compound  space group  case  theory  remark  result  measured
CuPt-ordered In2PAs  -  (11-20)-oriented surface, t_film = 8.4 Å  DFT-HSE06  -  theoretical smallest direct gap 1.776 eV  -
TaNbP2O10  No. 99  -  DFT-PBEsol  -  mean electron mass 1.50 electron masses  -
SnGeSi6O16  No. 5  -  DFT-r2SCAN  doubtful  hole mass (harmonic mean over directions) 3.377 m_e  -
Ta2AsP  P-6m2  -  DFT-PBE  -  lowest optical phonon at the zone centre (negative if imaginary) 148.4 cm⁻¹  -
TaNbAl6  No. 12  -  MACE-MPA-0 (machine-learned potential)  -  volume 15.3 Å³ per atom  -
rock-salt ZrN  -  B_N defect, sublattice concentration 1/16  rVV10  -  density of states within about 0.4 eV of the Fermi level 0.336 states/eV per atom  -
InGa5Te6  Cm  neutral Ga vacancy (site 5 of 5), 36-atom cell, from the pure elements  r2SCAN+D3(BJ)  doubtful: it includes the strain energy of another functional's geometry  defect formation energy 2.36 eV  -
W3MoS4Te4  Pm  -  r2SCAN+D3(BJ)  -  hole mass (harmonic mean over directions) 1.079 m_e  -
fluorite-type CoSi2  Fm-3m  Sn substituting for Si, 1 in 16  DFT (LDA)  -  lattice constant a 5.331 Å; mean distance from the doped site to its 4 nearest neighbours 2.402 Å; change in volume per atom 3.275 %  -
BN  No. 187  H_i^× defect, 36-atom simulation cell, B-rich chemical potentials  rev-vdW-DF2  -  defect formation energy 3.34 eV  -
Zn4S3Se  No. 8  -  MACE-MPA-0 (machine-learned potential)  -  volume 21.1 Å³ per atom  -
β-InSe  -  two-dimensional (2D) nanosheet, 1 monolayer  HSE06@PBE  -  theoretical smallest direct gap 2.362 eV  bulk InSe (P63/mmc): band gap = 1.34 eV (12 K, photoluminescence)